First-principles data

TaGdO4(010) surface (P2/c, no. 13) (against: SiC) was studied in HSE06, as a correction to r2SCAN, where its HSE06 ionisation potential (IP) equals 8.53 eV and its EA (HSE06) equals 2.88 eV.
Measurements on Cu2O (Pn-3m) find an ionisation energy of 5.15 eV (photoemission threshold). Measurements on Cu2O (cuprite, Pn-3m) find an electron affinity of 3.2 eV. Cu2O(100) surface (C2/m, no. 12) was studied in HSE06, as a correction to r2SCAN+U+rVV10, where its HSE06 ionisation potential (IP) equals 5.10 eV and its EA (HSE06) equals 3.16 eV.
The (010) surface of TlGaO2(OH)F·H2O (Cmc21) was studied in HSE06, as a correction to r2SCAN+rVV10 (remark: the crystal distorts in a learned potential), where its HSE06 ionisation potential (IP) equals 5.52 eV and its EA (HSE06, most stable surface) equals 3.23 eV.
Within HSE06, with the vacuum from r2SCAN+rVV10, HfLi2I6(0001) surface (R-3, no. 148) is found to have a HSE06 ionisation potential (IP) of 6.59 eV and an EA (HSE06, most stable surface) of 3.72 eV.
CaCN2(01-12) surface (R-3m, no. 166) was studied in HSE06, as a correction to r2SCAN+rVV10, where its HSE06 ionisation potential (IP) equals 5.41 eV and its EA (HSE06) equals 0.55 eV.
Within HSE06, as a correction to r2SCAN+rVV10, W3V2O14(0001) surface (R-3m, no. 166) is found to have a HSE06 ionisation potential (IP) of 9.74 eV and an EA (HSE06) of 7.33 eV.
Within HSE06, as a correction to r2SCAN, Ta4NiZn3Bi2La2Sr4O24(010) surface (P-1, no. 2) (against: InP) is found to have a HSE06 ionisation potential (IP) of 5.36 eV and an EA (HSE06) of 0.66 eV.
Within HSE06, as a correction to r2SCAN+rVV10, CuLiCs2Te2(010) surface (Pccm, no. 49) is found to have a HSE06 ionisation potential (IP) of 1.99 eV and an EA (HSE06, most stable surface) of -0.01 eV.
Sb8Se9S3(001) surface (P-1, no. 2) was studied in HSE06, as a correction to r2SCAN+rVV10, where its HSE06 ionisation potential (IP) equals 5.35 eV and its EA (HSE06, most stable surface) equals 3.90 eV.
Within HSE06, as a correction to r2SCAN+rVV10, IrScO4(100) surface (P2_1/c, no. 14) is found to have a HSE06 ionisation potential (IP) of 6.13 eV and an EA (HSE06, most stable surface) of 4.91 eV.
Within HSE06, as a correction to r2SCAN+rVV10, AsP3S6(010) surface (P-1, no. 2) (against: water) is found to have a HSE06 ionisation potential (IP) of 6.43 eV and an EA (HSE06) of 3.50 eV.
Within HSE06, as a correction to r2SCAN+U+rVV10, TaNi2Na3O6(131) surface (C2/m, no. 12) (against: Si) is found to have a HSE06 ionisation potential (IP) of 5.63 eV and an EA (HSE06) of 0.76 eV.
The (010) surface of LiAgF4 (C2/c) was studied in HSE06, as a correction to r2SCAN+rVV10, where its HSE06 ionisation potential (IP) equals 10.26 eV and its EA (HSE06, most stable surface) equals 6.94 eV.
Within HSE06, as a correction to r2SCAN+rVV10, ScYN2(10-14) surface (R-3m, no. 166) is found to have a HSE06 ionisation potential (IP) of 3.80 eV and an EA (HSE06, most stable surface) of 2.86 eV.
Within HSE06, as a correction to r2SCAN+rVV10, VO5As(001) surface (P4/n, no. 85) is found to have a HSE06 ionisation potential (IP) of 9.90 eV.
ReNbO6(001) surface (P2_1, no. 4) was studied in HSE06, as a correction to r2SCAN+rVV10, where its HSE06 ionisation potential (IP) equals 9.75 eV and its EA (HSE06, most stable surface) equals 7.03 eV.
The (0001) surface of ilmenite-type NiMnO3 (R-3) was studied in HSE06, as a correction to r2SCAN+rVV10, where its HSE06 ionisation potential (IP) equals 6.24 eV and its EA (HSE06, most stable surface) equals 2.97 eV.
Within HSE06, as a correction to r2SCAN+rVV10, AlLi4CsAs2S(010) surface (Ibam, no. 72) is found to have a HSE06 ionisation potential (IP) of 1.29 eV and an EA (HSE06) of -0.98 eV.
MoB6O12(0001) surface (R-3, no. 148) was studied in HSE06, as a correction to r2SCAN+rVV10, where its HSE06 ionisation potential (IP) equals 9.03 eV and its EA (HSE06, most stable surface) equals 4.85 eV.
Within HSE06, as a correction to r2SCAN+rVV10, ZnMg3Te4(110) surface (P-43m, no. 215) (against: water) is found to have a HSE06 ionisation potential (IP) of 6.19 eV and an EA (HSE06) of 3.38 eV.
TaNiYCaO6(001) surface (P2_1, no. 4) (against: GaAs) was studied in HSE06, as a correction to r2SCAN+U (remark: from the mean of two faces 1.5 eV apart; about 1.6 eV more on a face of like energy), where its HSE06 ionisation potential (IP) equals 6.08 eV and its EA (HSE06) equals 0.90 eV.
Li2CO3·H2O(101) surface (P2_1/c, no. 14) was studied in HSE06, as a correction to r2SCAN+rVV10 (remark: about 1.0 eV less on a face of like energy), where its HSE06 ionisation potential (IP) equals 7.74 eV and its EA (HSE06, most stable surface) equals 0.28 eV.
The (001) surface of Ca2GaTaO6 (P21/c) (against: GaN) was studied in HSE06, as a correction to r2SCAN (remark: from the mean of two faces 2.0 eV apart; about 1.8 eV more on a face of like energy), where its HSE06 ionisation potential (IP) equals 6.66 eV and its EA (HSE06) equals 0.57 eV.
Within HSE06, as a correction to r2SCAN+rVV10, ZnSeO4(011) surface (Pnma, no. 62) is found to have a HSE06 ionisation potential (IP) of 9.67 eV and an EA (HSE06, most stable surface) of 5.15 eV.
Within HSE06, as a correction to r2SCAN+rVV10, the (01-1) surface of Cs4NbAsS3 (P1) is found to have a HSE06 ionisation potential (IP) of 3.15 eV and an EA (HSE06, most stable surface) of 0.64 eV.
VRuO2F6(001) surface (P1, no. 1) was studied in HSE06, as a correction to r2SCAN+rVV10, where its HSE06 ionisation potential (IP) equals 10.54 eV and its EA (HSE06, most stable surface) equals 8.13 eV.
Within HSE06, as a correction to r2SCAN, NbDyCa2O6(010) surface (Pc, no. 7) (against: GaAs) (remark: 4f levels left out) is found to have a HSE06 ionisation potential (IP) of 7.14 eV and an EA (HSE06) of 1.74 eV.
Within HSE06, as a correction to r2SCAN+rVV10, NbBi6O8Cl7(001) surface (P2_1/m, no. 11) is found to have a HSE06 ionisation potential (IP) of 7.98 eV and an EA (HSE06) of 5.42 eV.
Within HSE06, as a correction to r2SCAN+rVV10, the (001) surface of Cs3Mg2ZnAs3 (C2/m) is found to have a HSE06 ionisation potential (IP) of 1.46 eV and an EA (HSE06) of -0.01 eV.
MgRbSiTe3(110) surface (C2/m, no. 12) was studied in HSE06, as a correction to r2SCAN+rVV10, where its HSE06 ionisation potential (IP) equals 5.18 eV and its EA (HSE06, most stable surface) equals 2.56 eV.
The (110) surface of Zn3MoO6 (P-421m) was studied in HSE06, as a correction to r2SCAN+rVV10, where its HSE06 ionisation potential (IP) equals 8.46 eV and its EA (HSE06) equals 5.22 eV.
Within HSE06, with the vacuum from r2SCAN+rVV10, layered trirutile MoNbLiO6(001) surface is found to have a HSE06 ionisation potential (IP) of 7.23 eV and an EA (HSE06, most stable surface) of 3.75 eV.